DFT results

formula	symmetry	system	functional	remark	top zone-centre optical mode [cm^-1]	measured
InGa2As3	Imm2	+3% uniaxial strain along [001]	GFN1-xTB (tight binding)	without LO-TO splitting	249	-
ordered TaSi0.5Ge0.5	No. 47	-	PET-MAD-S 1.6 (machine-learned potential)	without LO-TO splitting	366	-
fluorite-type cobalt disilicide	No. 225	-	DFT-PBEsol	without LO-TO splitting	343	-
ordered Sn0.5Ge0.5O2	No. 14	+1.6% biaxial strain in the (001) plane, other dimensions held	PET-MAD-S 1.6 (machine-learned potential)	without LO-TO splitting	692	-
SnZnO2	No. 8	-	SevenNet-0+D3(BJ) (machine-learned potential)	without LO-TO splitting	536	-
Sr2TiPbO6	No. 87	-	SevenNet-l3i5+D3(BJ) (machine-learned potential)	without LO-TO splitting	726	-
LaH2F	No. 123	-	DFT-PBEsol	without LO-TO splitting	1181	-
zirconium silicon telluride (ZrSiTe)	No. 129	+1% biaxial strain in the (100) plane	r²SCAN+rVV10	without LO-TO splitting	339	-
Sc2InAl2N5	No. 166	-	DFT-PBE	without LO-TO splitting	700	-
hcp cadmium	-	-1.5% biaxial strain in the (10-10) plane	CHGNet 0.3.0 (machine-learned potential)	without LO-TO splitting	48	-
WMoSe4	P-6m2	-	rVV10	without LO-TO splitting	330	-
Mo3InTe3	P63/m	+2% uniaxial strain along [11-20], other dimensions held	PET-OMAD-S (machine-learned potential)	without LO-TO splitting	267	-
hexagonal lanthanum oxide	-	+2% uniaxial strain along [0001], other dimensions held	DFT-PBE	without LO-TO splitting	418	unstrained La2O3 (P-3m1): highest zone-centre phonon = 408 cm⁻¹ (single crystal, Raman spectroscopy)
willemite-II Si3N4	I-43d	at 3 GPa	DFT-PBEsol	without LO-TO splitting	934	Si3N4 (P63/m) at ambient pressure: highest zone-centre phonon = 1047 cm⁻¹ (Raman)
ordered GeS0.5Se1.5	No. 156	-	PBE+D3(BJ)	without LO-TO splitting	347	-
AgCuAl2	No. 187	-	DFT (LDA)	without LO-TO splitting	302	-
PdNiSi	F-43m	-	MACE-MPA-0 (machine-learned potential)	without LO-TO splitting	251	-
In2AlSb3	No. 156	-	DFT (r2SCAN)	without LO-TO splitting	318	-
hexagonal lanthanum chloride	-	-	DFT-PBEsol	without LO-TO splitting	252	highest zone-centre phonon = 217 cm⁻¹ (Raman scattering)
diamond-cubic germanium	No. 227	-	DFT-PBE	without LO-TO splitting	274	highest zone-centre phonon = 300.7 cm⁻¹ (diamond, single crystal, 298 K, Raman scattering)
ordered Si0.5Ge0.5	No. 166	+1% uniaxial strain along [11-20]	PET-MAD-S 1.6 (machine-learned potential)	without LO-TO splitting	486	Si0.5Ge0.5 (diamond-type random alloy, Fd-3m): highest zone-centre phonon = 490 cm⁻¹ (film, 300 K, Raman scattering)
hcp palladium	No. 194	+2% biaxial strain in the (10-10) plane, other dimensions held	PET-OMAD-S (machine-learned potential)	without LO-TO splitting	202	-
Li5AsO	No. 216	-	DFT-PBEsol	without LO-TO splitting	862	-
zirconia (ZrO2)	No. 137	-1% uniaxial strain along [001]	DFT-PBEsol	without LO-TO splitting	652	unstrained ZrO2 (tetragonal, P42/nmc): highest zone-centre phonon = 648 cm⁻¹ (powder, Raman spectroscopy)
NiSi2	Fm-3m	-	DFT (LDA)	without LO-TO splitting	334	-
Ge2Si	No. 12	at 8 GPa	DFT-PBE	without LO-TO splitting	504	-
Na2MgF4	I4/mmm	-	DFT-PBEsol	without LO-TO splitting	586	-
antifluorite magnesium plumbide	-	on the lattice of Mg2Sn	DFT-PBEsol	without LO-TO splitting	218	-
aluminum hydride (AlH3)	No. 167	+2% uniaxial strain along [0001]	PET-OMAD-S (machine-learned potential)	without LO-TO splitting	1916	-
ScPbPBr2	No. 187	-	DFT (LDA)	without LO-TO splitting	406	-
NiCuAl2	No. 123	-	DFT (r2SCAN)	without LO-TO splitting	362	-
In3GaSe3S	-	nanosheet	DFT (r2SCAN)	without LO-TO splitting	299	-